Simulation summary

When Tl2SnO3 in Pnma is calculated with r2SCAN, the cell volume per atom is 17.5 A^3/atom.

We ran r²SCAN+rVV10 on trigonal KAg$_2$SbS$_4$ in P3$_2$21 and found that its cell volume per atom is 25.6 A^3/atom. Experiment gives KAg2SbS4 (I-42m) a volume of 25.01 Å³/atom (diffraction).

When Ir3Si2 in P-6m2 is calculated with r2SCAN, the cell volume per atom is 15.0 A^3/atom.

We ran r²SCAN+rVV10 on Tl2BiSbTe4 in P2/m and found that its cell volume per atom is 34.0 A^3/atom.

We ran r2SCAN on orthorhombic ordered GaAl$_2$O$_5$ in Pnnm and found that its cell volume per atom is 12.0 A^3/atom.

We ran r²SCAN+rVV10 on orthorhombic Ac$_2$InTe in Cmcm and found that its cell volume per atom is 36.8 A^3/atom.

When hexagonal AcPdSi in P6$_3$/mmc is calculated with r2SCAN, the cell volume per atom is 24.2 A^3/atom.

When MgPtO3 in R-3 is calculated with r2SCAN, the cell volume per atom is 10.8 A^3/atom.

When cubic PtAlSi in F$\bar{4}$3m is calculated with r2SCAN, the cell volume per atom is 16.2 A^3/atom.

When orthorhombic CaNi$_2$Fe(PO$_4$)$_3$ in Imma is calculated with r²SCAN+U, the cell volume per atom is 11.5 A^3/atom.

When TaZnAl in Amm2 is calculated with r2SCAN, the cell volume per atom is 14.9 A^3/atom.

We ran r²SCAN+rVV10 on tetragonal La$_2$Sc$_2$O in P4/mmm and found that its cell volume per atom is 22.2 A^3/atom.

We ran r2SCAN on tetragonal YPd$_5$P in P4/mmm and found that its cell volume per atom is 16.2 A^3/atom.

When monoclinic Zr$_8$C$_4$N$_3$ in C2/m is calculated with PBEsol, the cell volume per atom is 13.2 A^3/atom.

We ran r2SCAN on monoclinic ordered CuGaTe$_{1.5}$Se$_{0.5}$ in C2 and found that its cell volume per atom is 25.9 A^3/atom.

When monoclinic Sr$_{15}$Cu$_8$ScO$_{24}$ in C2 is calculated with r²SCAN+U, the cell volume per atom is 14.3 A^3/atom.

We ran r2SCAN on orthorhombic HfP$_4$O$_{12}$ in Pbcn and found that its cell volume per atom is 14.2 A^3/atom.

We ran r2SCAN on orthorhombic SrPd$_2$Al in Pmmn and found that its cell volume per atom is 22.1 A^3/atom.

When tetragonal HfNi$_4$As$_2$ in P4$_2$/mnm is calculated with r2SCAN, the cell volume per atom is 13.0 A^3/atom.

When 1T-titanium diselenide in P$\bar{3}$m1 is calculated with optB88-vdW, the cell volume per atom is 22.1 A^3/atom. In experiments on TiSe2 (P-3m1), the volume is 21.60 Å³/atom (diffraction).

When monoclinic CuHg$_2$InSe$_4$ in Cm is calculated with HSE06+D3, the cell volume per atom is 25.8 A^3/atom.

When wurtzite-derived Mg$_2$PN$_3$ is calculated with r²SCAN+rVV10, the cell volume per atom is 10.7 A^3/atom. Experiment gives it a volume of 10.87 Å³/atom (diffraction).

We ran r2SCAN on cubic AgAu$_7$ in Fm$\bar{3}$m and found that its cell volume per atom is 17.6 A^3/atom.

When trigonal ordered ZnTe$_{0.8}$Se$_{0.2}$ in P3m1 is calculated with r²SCAN+rVV10, the cell volume per atom is 27.1 A^3/atom.